Calculated properties

| formula | symmetry | functional | remark | result | experimental value |
|---|---|---|---|---|---|
| V<sub>2</sub>SrO<sub>5</sub> | Pmmn | Boltzmann equation in the hybrid HSE06 | without scattering by spins | max/min LTC anisotropy at 300 K (DFT-HSE06 + BTE) 2.11; κ<sub>L</sub> along the lowest-κ direction at 300 K (HSE06, BTE) 4.08 W/m-K; average lattice thermal conductivity at 300 K (HSE06) 6.39 W/m-K | - |
| Nb<sub>2</sub>Cu<sub>3</sub>O<sub>8</sub> | P-1 | Boltzmann equation in the hybrid HSE06 | without scattering by spins | max/min LTC anisotropy at 300 K (DFT-HSE06 + BTE) 2.79; κ<sub>L</sub> along the lowest-κ direction at 300 K (HSE06, BTE) 3.19 W/m-K; HSE06-BTE ⟨κ<sub>l</sub>⟩ at 300 K 6.54 W/m-K; orientation-averaged phonon thermal conductivity at 300 K for a crystallite size of 50 nm, calculated with the HSE06 hybrid functional 4 W/m-K | thermal conductivity 6.1 W/(m K) (polycrystal, 95% dense, 295 K, xenon flash) |